Calculations on walstromite (BaCa2O9Si3) with HSE06 yield a calculated least direct gap of 6.51 eV.

When InKSe2 (C2/c) is measured, the band gap is 2.71 eV (film, UV/visible spectroscopy) and the optical gap is 2.71 eV (at an unstated temperature, from a Tauc plot of absorption, on a film). Calculations on InKSe2 (I4/mcm) with HSE06 yield a calculated least direct gap of 2.73 eV and a calculated band gap with spin-orbit coupling of 2.59 eV.